Computed values

With HSE06, we obtain for Pb2Se3 (R-3c) (+1% biaxial strain parallel to (0001)) a N(E) within ~0.2 eV of E_F of 0.647 states/eV per atom. Calculations on MgLaPt (C2/m) (under 2 GPa pressure) with BEEF-vdW yield an average volume per atom of 25 Å^3/atom. With PET-OMat-S (machine-learned potential), we obtain for La3Ni2S6 (I4/mmm) (-2.4% biaxial strain parallel to (001)) an average volume per atom of 21 Å^3/atom. Calculations on TaNbSSe3 (P-3m1) (under 8 GPa pressure) with r2SCAN+D3(BJ) yield an average volume per atom of 19 Å^3/atom. Calculations on Cs2MnBr4 (cesium tetrabromomanganate(II)) (I4/mmm) with HSE06 (remark: not the ground state) yield a compression modulus of 15 GPa. Calculations on CuMn2NbO6 (R3) with vdW-DF-cx yield a m_h* (harmonic average over directions) of 3.930 mₑ and a highest spin magnetic moment among all atomic sites of 4.321 Bohr magnetons. With PBEsol, we obtain for BaAg2TiSSe3 (Cm) an energy at which optical absorption first reaches 10 per micrometre of 1.299 eV, a 589 nm reflectivity of 27.42 %, an index of refraction n for 589 nm light of 2.979, a 589 nm extinction coefficient of 0.765, an index of refraction n for 193 nm light of 1.739 and a 193 nm extinction coefficient of 1.728. Calculations on Mg3Ni3P4 (P-43m) with LDA yield an average volume per atom of 16 Å^3/atom. With HSE06, we obtain for V4AlSn (I422) an elastic modulus C33 of 298.2 GPa, an elastic modulus C44 of 71.86 GPa, a ν_VRH of 0.337, a v_L (polycrystal) of 5.654 km/s, a polycrystalline shear wave velocity of 2.801 km/s and a Debye temperature from elastic constants of 374.5 K. Calculations on TcCuF6 (R-3) (+0.75% biaxial strain in the (0001) plane) with SevenNet-0 (machine-learned potential) yield an energy relative to the unstrained structure of 0.088 meV per atom and a direction-averaged in-plane stress σ_ip (positive for tension) of 0.133 GPa. Calculations on Na2MgHgF6 (R3) (ordered, space group R3, 77% unlike pairs) with PBEsol yield an E_f of -2.6 eV/atom. With PBEsol, we obtain for Ir4SiGe (Pmn21) (+3.6% shear strain between [100] and [001]) a N(E) within ~0.4 eV of E_F of 0.514 states/eV per atom, an energy relative to the unstrained structure of 6.243 meV per atom and a σ_shear of 4.056 GPa. With PBEsol, we obtain for Co4Pt5In (P4/mmm) an elastic modulus C11 of 409.1 GPa, an elastic modulus C12 of 111.6 GPa, an elastic modulus C13 of 178.5 GPa, an elastic modulus C33 of 299.6 GPa, an elastic modulus C44 of 91.63 GPa and a ν_VRH of 0.326. Calculations on CaTlO3 (Pm-3m) with HSE06 yield a N(E) within ~0.2 eV of E_F of 0.119 states/eV per atom. With SevenNet-l3i5 (machine-learned potential), we obtain for SrNbPSe2 (P4/mmm) an elastic modulus C44 of 5.63 GPa and a ν_VRH of 0.387. Calculations on Mg3Hg2S5 (I-4m2) (constrained to the Mg3Hg2Se5 lattice) with HSE06 yield a calculated bandgap of 1.6 eV. With r2SCAN, we obtain for chalcopyrite AgInSe2 (I-42d) (+1.6% uniaxial strain along [001]) an average volume per atom of 28 Å^3/atom. Experiment gives unstrained AgInSe2 (I-42d) a volume of 27.00 Å³/atom (diffraction). With r2SCAN, we obtain for Mg3HgZnTe5 (R3m) an E_f of -0.8 eV/atom. With PBEsol, we obtain for Sn5Ge3O8 (I4mm) an E_f of -1.3 eV/atom. Calculations on LiSeO4 (P-1) with PBEsol (remark: doubtful) yield a m_h* (harmonic average over directions) of 5.134 mₑ. Calculations on InB3N4 (Imm2) with PET-MAD-S 1.6+D3(BJ) (machine-learned potential) yield a softest optical mode frequency at q = 0 (negative if unstable) of -322.7 cm⁻¹. With MS0, we obtain for ZrCo6P4 (P-6m2) (-1.2% biaxial strain parallel to (10-10)) a N(E) within ~0.4 eV of E_F of 0.638 states/eV per atom. Calculations on BaSrY2O5 (P-1) (-1.5% biaxial strain parallel to (001)) with r2SCAN yield a calculated bandgap of 3.5 eV. With LDA, we obtain for rock-salt SnSe (Fm-3m) (started as rocksalt) an average volume per atom of 26 Å^3/atom. Experiment gives it a volume of 27.27 Å³/atom (diffraction). With r2SCAN, we obtain for Sn2Sb2Te3S2 (Cm) (-3% biaxial strain in the (100) plane) a largest Sn–ligand distance in the first coordination shell of 3.475 Å and a perpendicular strain ε_⊥ along the (100) normal of 0.505 %. Calculations on GaAl4BP6 (Cm) (uniaxially strained by +3% along [010]) with HSE06 yield a calculated E_g (direct) of 1.786 eV and a m_h* (harmonic average over directions) of 0.380 mₑ. With r2SCAN, we obtain for SiO2 (P6222) (+0.8% uniaxial strain along [0001]) an average volume per atom of 14 Å^3/atom. In experiments on unstrained SiO2 (P6222), the volume is 13.23 Å³/atom (diffraction). Calculations on C5H10N2Te2 (C2/c) with r2SCAN+D4 yield an average volume per atom of 11 Å^3/atom. With r2SCAN, we obtain for Sc2GaSb (Cmcm) (uniaxially strained by -1.2% along [001]) a mean lateral strain ε_lat of 0.319 %. Calculations on Sn4SeS3 (Pm) (-1.2% biaxial strain in the (010) plane) with N12 yield a calculated E_g (direct) of 0.709 eV. In experiments on SnS0.75Se0.25 (alloy, orthorhombic, Pnma), the smallest direct gap is 1.2 eV (film, UV-Vis transmission). With r2SCAN, we obtain for CrIrGa (P3m1) a total magnetic moment per atom of 1.1 Bohr magnetons per atom. With rev-vdW-DF2, we obtain for RuCoCuAl (P4mm) (applied [001]–[110] shear of +2.25%) a total magnetic moment per atom of 0.4 Bohr magnetons per atom.